r2SCAN+D3(BJ) run on GaIn3Se2Te2 (P3m1), (0001) in-plane biaxial strain of +0.8% finished: (0001) out-of-plane strain = -0.533 %
PBEsol run on AlB2-type hafnium diboride, uniaxial [0001] strain of +1.5% finished: electronic DOS in a window of about ±0.2 eV centered on the Fermi energy = 0.092 states/eV per atom, E(ε) − E(0) = 2.761 meV atom⁻¹, uniaxial stress σ (positive in tension) = 6.204 GPa
r2SCAN run on trigonal barium disilicide finished: computed band gap = 0.00 eV; vs experiment: BaSi2 (Pnma): band gap 1.24 eV (diffuse reflectance)
GFN1-xTB (tight binding) run on diamond (carbon), uniaxial [110] strain of -1% finished: average volume per atom = 5.5 A^3/atom; vs experiment: unstrained C (Fd-3m): volume 5.67 Å³/atom (303 K, diffraction)
r2SCAN run on Al8N3P2Sb3 (P3m1) finished: computed band gap = 0.00 eV
AM05 run on As3GaIn2 (Cmcm), under 6 GPa finished: average volume per atom = 20.3 A^3/atom
r2SCAN run on Mo3N8Ta4W (C2/m), (010) in-plane biaxial strain of +1.5% finished: lattice constant a = 11.75 Å, cell parameter along the b axis = 5.767 Å, lattice parameter c = 5.006 Å, density = 12.80 g/cm^3, nearest-neighbor distance averaged over all atoms = 2.209 Å, minimum distance from Mo to its nearest neighbors = 2.218 Å
r2SCAN run on BiFe2LaO6 (P4/mmm) finished: electronic DOS in a window of about ±0.2 eV centered on the Fermi energy = 0.354 states/eV per atom, near-E_F spin polarization = -47.93 %, largest local magnetic moment (spin contribution) = 3.360 μ_B
PBE run on BaHf2O6Sr (P4/mmm), +1.6% biaxial strain parallel to (001), zero out-of-plane strain finished: nearest-neighbor distance averaged over all atoms = 2.278 Å, minimum distance from O to its nearest neighbors = 2.066 Å, longest O bond length in the first coordination shell = 2.126 Å
PET-MAD-S 1.6 (machine-learned potential) run on Si4TiZr (C2/m), (100) in-plane biaxial strain of +1.6% finished: average volume per atom = 15.8 A^3/atom
PET-MAD-S 1.6 (machine-learned potential) run on C3GeSi8 (Cm), uniaxial [001] strain of +1% finished: average volume per atom = 16.0 A^3/atom
PET-OMat-S+D3(BJ) (machine-learned potential) run on CdI2 (R-3m) finished: average volume per atom = 35.7 A^3/atom; vs experiment: CdI2 (P3m1): volume 35.45 Å³/atom (diffraction)
r2SCAN run on SSeW, freestanding sheet, +4% uniaxial strain along the shortest lattice vector, other dimensions fixed finished: CBM depth below vacuum = 4.15 eV
PBEsol run on Cd2In2O5, freestanding sheet finished: valence band maximum below the vacuum level = 7.72 eV
PBE+U+D3(BJ)-ATM run on O4Sn3Zn (I4mm), uniaxial [001] strain of +2% finished: m_h* (harmonic average over directions) = 1.155 m0, E(ε) − E(0) = 0.644 meV atom⁻¹, uniaxial stress σ (positive in tension) = 0.570 GPa
PBE0@PBE run on Ga2AlP3 (I-4m2) finished: computed E_g^dir = 3.136 eV